Crystal	Symmetry	Case	Theory	Remark	Result	experiment
Ba<sub>3</sub>MnN<sub>3</sub>	P6<sub>3</sub>/m, no. 176	-	r²SCAN	-	atomic volume 23 Å³/atom	-
KZn(CO3)F	P-6c2	-	r²SCAN+rVV10	-	atomic volume 13 Å³/atom	volume 13.02 Å³/atom (293 K, diffraction)
Nd2NiSb2	P63mc	-	r²SCAN+rVV10	-	density ρ 7.49 g/cc; decomposition energy ΔE<sub>d</sub> (compound minus competing phases) 39 meV/atom; total DOS at the Fermi energy 0.20 per eV per atom	-
LiSiB	P6<sub>3</sub>mc, no. 186	-	diffusion Monte Carlo on cohesion (with LDA's fixed nodes, against r²SCAN)	-	cohesive energy correction ΔE<sub>coh</sub> from diffusion quantum Monte Carlo -0.09 eV atom⁻¹	-
Bi<sub>10</sub>Se<sub>3</sub>	R-3m, no. 166	-	r²SCAN+rVV10	-	net spin moment 0.0 μB/atom	-
ScMnGe2	Pbam	-	r²SCAN	-	compression modulus 85 GPa	-
ScMo<sub>2</sub>O<sub>6</sub>	P4<sub>2</sub>/mnm, no. 136	-	r²SCAN	-	max. atomic moment 0.85 μ_B; saturation magnetic polarisation J<sub>s</sub> 0.34 T; modulus of the electron spin polarization P(E<sub>F</sub>) 100 %; energy advantage of parallel spin alignment over the best alternative arrangement 34 meV per magnetic atom	-
KCuHfS<sub>3</sub>	Cmcm, no. 63	-	r²SCAN	-	compression modulus 45 GPa	-
V<sub>3</sub>Se<sub>2</sub>	I4/mmm, no. 139	-	r²SCAN+rVV10	-	density ρ 6.08 g/cc; decomposition energy ΔE<sub>d</sub> (compound minus competing phases) 210 meV/atom; atomisation energy per atom 4.68 eV atom⁻¹; total DOS at the Fermi energy 0.45 per eV per atom	-
Th<sub>4</sub>Ni<sub>2</sub>C<sub>5</sub>	Pmmm, no. 47	-	r²SCAN	-	total DOS at the Fermi energy 0.78 per eV per atom	-
YRh5	P6/mmm	-	r²SCAN	-	compression modulus 198 GPa	-
SrInI<sub>3</sub>	Cmcm, no. 63	-	HSE06	-	calculated E<sub>g</sub>^dir 3.72 eV; calculated energy gap including spin-orbit interaction 3.37 eV	-
Ag<sub>2</sub>MgGeS<sub>4</sub>(103)	P-42m, no. 111	-	r²SCAN	perhaps lowered by a distortion	surface energy σ 0.5 J/m2	-
CuAsS(011)	Pbcn, no. 60	-	r²SCAN	-	surface energy σ 0.5 J/m2	-
Ca<sub>10</sub>(PO<sub>4</sub>)<sub>6</sub>Se	P-3, no. 147	-	HSE06	-	calculated energy gap 5.0 eV	-
Sr2CeMnO6	P21/c	-	r²SCAN+U	-	formation energy per atom -3.0 eV atom⁻¹	-
Fe<sub>7</sub>Al	Im-3m, no. 229	-	r²SCAN	-	density ρ 7.28 g/cc; decomposition energy ΔE<sub>d</sub> (compound minus competing phases) 6 meV/atom; atomisation energy per atom 4.63 eV atom⁻¹; total DOS at the Fermi energy 0.37 per eV per atom	-
AuGa	Pnma, no. 62	-	revTPSS	-	atomic volume 17 Å³/atom	volume 17.14 Å³/atom (diffraction)
Mg2Si	Fm-3m	-	LAK	-	atomic volume 21 Å³/atom	volume 21.34 Å³/atom (diffraction)
Fe<sub>3</sub>Sn<sub>2</sub>(02-21)	R-3m, no. 166	-	PBEsol	-	work function φ 4.5 eV	-
Sr<sub>3</sub>AlN<sub>3</sub>	P6<sub>3</sub>/m, no. 176	-	r²SCAN	-	atomic volume 19 Å³/atom	-
Sr<sub>2</sub>ScF<sub>7</sub>	P2<sub>1</sub>/c, no. 14	-	HSE06	-	calculated energy gap 9.0 eV	-
Li<sub>2</sub>Pd	P6/mmm, no. 191	-	r²SCAN	-	atomic volume 14 Å³/atom	volume 14.02 Å³/atom (diffraction)
Ga<sub>2</sub>SnSiS<sub>6</sub>(100)	Fdd2, no. 43	-	r²SCAN+rVV10	-	surface energy σ 0.5 J/m2	-
Ta<sub>5</sub>B<sub>6</sub>	Cmmm, no. 65	-	r²SCAN	-	−ΔE<sub>rxn</sub> for N<sub>2</sub> uptake 4.54 eV per molecule; gravimetric N<sub>2</sub> uptake in the first step 1.4 %	-
LiSiBO<sub>4</sub>	I-4, no. 82	-	AFQMC on cohesion (against r²SCAN+rVV10)	-	AFQMC correction to E<sub>coh</sub> -0.08 eV atom⁻¹	-
B2 TiOs	Pm-3m	(310) surface	r²SCAN	-	work function φ 3.8 eV	-
NbNiAs<sub>2</sub>	Pnma, no. 62	-	r²SCAN	-	formation energy per atom -0.5 eV atom⁻¹	-
Fe<sub>5</sub>SiB<sub>2</sub>(213)	I4/mcm, no. 140	-	r²SCAN	-	surface energy σ 2.4 J/m2	-
magnesium hexafluorogermanate	R-3, no. 148	-	r²SCAN	-	modulus of elasticity in shear 40 GPa; E 83 GPa	-
orthorhombic inverse perovskite Sr<sub>3</sub>SiO	-	-	r²SCAN	-	compression modulus 50 GPa	-
HgSbP	C2, no. 5	-	r²SCAN+rVV10	-	atomic volume 26 Å³/atom	-